{"formula": "lithium nickel oxide", "sg": "C2/m", "observed": "LiNiO2 (R-3m): formation enthalpy = -593.2 kJ/mol (powder, 298 K, high-temperature oxide melt drop solution calorimetry)", "xc": "r2SCAN+U", "energy of formation [eV/atom]": -1.5}